Calculated properties

Formula & Space group & System & Functional & Remark & Maximum zone-center phonon frequency (no LO-TO splitting) [cm^-1] & observed \\
\hline
thallium indium disulfide-III & P6₃/mmc, hexagonal & - & DFT (PBEsol) & without LO-TO splitting & 279 & - \\
zinc-blende aluminum phosphide & - & -1.5% uniaxial strain along [110] & DFT (PBEsol) & without LO-TO splitting & 442 & unstrained AlP (zincblende, F-43m): zone-centre TO phonon 54.62 meV (300 K) \\
rhombohedral potassium niobate & - & - & DFT (PBE) & without LO-TO splitting & 586 & highest zone-centre phonon 600 cm⁻¹ (A1(TO) frequency) \\
Cd1 S1 Se1 Zn1 & Pmm2, orthorhombic & +1.5% biaxial strain in the (100) plane & Stillinger-Weber (force field) & without LO-TO splitting & 425 & - \\
Al1 Ga1 & P4/mmm, tetragonal & at 4 GPa & MACE-MPA-0 (machine-learned potential) & without LO-TO splitting & 253 & - \\
Au1 In1 Li2 & F4̄3m, cubic & at 5 GPa & DFT (PBE) & without LO-TO splitting & 404 & - \\
Al4 C2 Se1 Te1 & R3m, rhombohedral & - & PET-OMAD-S (machine-learned potential) & without LO-TO splitting & 745 & - \\
Hf1 O5 W1 & Pm, monoclinic & - & PET-OMAD-S (machine-learned potential) & without LO-TO splitting & 889 & - \\
Ge1 Si3 & P3m1, trigonal & +2% biaxial strain in the (10-10) plane & DFT (PBE) & without LO-TO splitting & 472 & Si0.75Ge0.25 (diamond-type random alloy, Fd-3m): highest zone-centre phonon 502 cm⁻¹ (film, 300 K, Raman scattering) \\
InAlO3 & P63/mmc & on the lattice of InGaO3 & PET-MAD-S 1.6 (machine-learned potential) & without LO-TO splitting & 755 & - \\
Li2 Nb1 O6 Ta1 & C2, monoclinic & - & SevenNet-l3i5 (machine-learned potential) & without LO-TO splitting & 736 & - \\
indium(I) iodide & - & freestanding sheet, +0.5% uniaxial strain in its plane, at right angles to a shortest lattice vector & PET-OMAD-S (machine-learned potential) & without LO-TO splitting & 101 & - \\
Mo1 N2 W1 & P3m1, trigonal & - & MACE-MPA-0 (machine-learned potential) & without LO-TO splitting & 539 & - \\
Au1 Hf2 & I4/mmm, tetragonal & - & PET-OMat-S (machine-learned potential) & without LO-TO splitting & 163 & - \\
Si2GeSn & P-4m2 & +1.2% biaxial strain in the (001) plane & GFN1-xTB (tight binding) & without LO-TO splitting & 347 & - \\
cubic strontium fluoride & - & - & WC & without LO-TO splitting & 284 & highest zone-centre phonon 383 cm⁻¹ (fluorite, 300 K) \\
Bi5AsSe3Te3 & P3m1 & - & GFN1-xTB (tight binding) & without LO-TO splitting & 218 & - \\
Al4 As3 P1 & Cm, monoclinic & - & SevenNet-l3i5 (machine-learned potential) & without LO-TO splitting & 392 & - \\
PbSi5N8 & R-3m & +1.5% biaxial strain in the (0001) plane & DFT (PBEsol) & without LO-TO splitting & 842 & - \\
Cd2TiSiO6 & Fm-3m & - & r2SCAN+D3(BJ) & without LO-TO splitting & 930 & - \\
Hg3SSeTe & P3m1 & on the lattice of Cd3SSeTe & PET-MAD-S 1.6 (machine-learned potential) & without LO-TO splitting & 253 & - \\
Hf1 N2 V1 & P4/mmm, tetragonal & - & DFT (PBE) & not the ground state; without LO-TO splitting & 541 & - \\
cesium hexafluorosilicate & Fm3̄m, cubic & on the lattice of Rb2SiF6 & DFT (PBE) & without LO-TO splitting & 691 & unstrained Cs2SiF6 (Fm-3m): highest zone-centre phonon 723 cm⁻¹ (powder, infrared absorption in Nujol mull) \\
Cd1 Pb1 Se1 Te1 & Pmm2, orthorhombic & - & r2SCAN meta-GGA & without LO-TO splitting & 157 & - \\